Simulation summary

Formula, Space group, Case, measured, Method, CBM depth below vacuum [eV]
Sc4AlN5, Immm, "(010) slab, 8.9 Å film", -, RPBE, 2.84
orthorhombic GeS, Pnma, "2D sheet, 2 layers", GeS (Pnma): electron affinity = 4.11 eV (photoemission ionisation energy minus band gap), PBE0@PBE, 2.86